Q: What does HSE06 give for MgBa₂Si₂O₇ in C2/c?
A: The electronic permittivity is 2.78, the refractive index is 1.67, the birefringence is 0.023, the reflectance below the gap is 0.063 and the electronic polarisability is 15.9 Å³ per formula unit.

Q: What does r2SCAN and r2SCAN+rVV10 give for WMo3Se8 in P-6m2?
A: The electronic permittivity is 12.6, the ionic permittivity is 0.26, the refractive index is 3.55, the birefringence is 1.365, the reflectance below the gap is 0.314 and the electronic polarisability is 47.0 Å³ per formula unit.

Q: What does r2SCAN give for Ga₄CdAs₄S in R3m?
A: The electronic permittivity is 10.3, the ionic permittivity is 2.56, the refractive index is 3.21, the birefringence is 0.099, the reflectance below the gap is 0.276 and the electronic polarisability is 41.9 Å³ per formula unit.

Q: What does r2SCAN give for cubic Na₃PSe₄ in I4̄3m?
A: The electronic permittivity is 4.71, the ionic permittivity is 6.62, the refractive index is 2.17, the birefringence is 0.000, the reflectance below the gap is 0.136 and the electronic polarisability is 25.7 Å³ per formula unit.

Q: What does HSE06 give for tetragonal CuSrO₂?
A: The electronic permittivity is 4.94, the refractive index is 2.22, the birefringence is 0.455, the reflectance below the gap is 0.144 and the electronic polarisability is 7.13 Å³ per formula unit.

Task: estimate the HSE06 result for CsK₂YbP₂O₈ in P3̄m1.
Answer: electronic permittivity 2.64, refractive index 1.63, birefringence 0.020, reflectance below the gap 0.057 and electronic polarisability 18.4 Å³ per formula unit

Task: estimate the r2SCAN+U and HSE06 result for Ruddlesden-Popper MnCa₂O₄ in I4₁/acd.
Answer: electronic permittivity 4.91, ionic permittivity 16.7, refractive index 2.22, birefringence 0.046, reflectance below the gap 0.143 and electronic polarisability 10.9 Å³ per formula unit

Task: estimate the HSE06 result for zinc-blende ZnSe in F4̄3m.
Answer: electronic permittivity 6.03, refractive index 2.46, birefringence 0.000, reflectance below the gap 0.177 and electronic polarisability 6.80 Å³ per formula unit
Experiment gives it an electronic permittivity of 5.9 and a refractive index of 2.44 (at 2300 nm).

Q: What does r2SCAN+U and HSE06 give for VTi₂Sr₃O₉ in C2/m?
A: The electronic permittivity is 5.25, the refractive index is 2.29, the birefringence is 0.034, the reflectance below the gap is 0.154, the electronic polarisability is 24.8 Å³ per formula unit and the highest polar longitudinal frequency is 836 cm-1.

Task: estimate the HSE06 result for Cs3Y2Br9 in R-3c.
Answer: electronic permittivity 3.07, refractive index 1.75, birefringence 0.004, reflectance below the gap 0.075 and electronic polarisability 49.2 Å³ per formula unit

Task: estimate the HSE06 result for SrYb2O4 in Pnma.
Answer: electronic permittivity 3.75, refractive index 1.94, birefringence 0.053, reflectance below the gap 0.102 and electronic polarisability 11.2 Å³ per formula unit

Task: estimate the r2SCAN result for BiCdS2Cl in Pnma.
Answer: electronic permittivity 7.13, ionic permittivity 20.0, refractive index 2.67, birefringence 0.389, reflectance below the gap 0.207 and electronic polarisability 19.4 Å³ per formula unit

Task: estimate the r2SCAN result for GaLuO₃ in P6₃/mmc.
Answer: electronic permittivity 3.95, ionic permittivity 16.3, refractive index 1.99, birefringence 0.019, reflectance below the gap 0.109 and electronic polarisability 7.05 Å³ per formula unit

Task: estimate the HSE06 result for FeMg₃Si₂O₈ in Pmc2₁.
Answer: electronic permittivity 2.86, refractive index 1.69, birefringence 0.019, reflectance below the gap 0.066 and electronic polarisability 13.4 Å³ per formula unit

Task: estimate the r2SCAN result for Sr2(CN2)F2 in P-3m1.
Answer: electronic permittivity 2.55, ionic permittivity 4.14, refractive index 1.60, birefringence 0.180, reflectance below the gap 0.053 and electronic polarisability 9.55 Å³ per formula unit

Task: estimate the r2SCAN and r2SCAN+rVV10 result for LaBaSe₂F in P4/nmm.
Answer: electronic permittivity 5.01, refractive index 2.24, birefringence 0.074, reflectance below the gap 0.146, electronic polarisability 19.2 Å³ per formula unit and highest polar longitudinal frequency 344 cm-1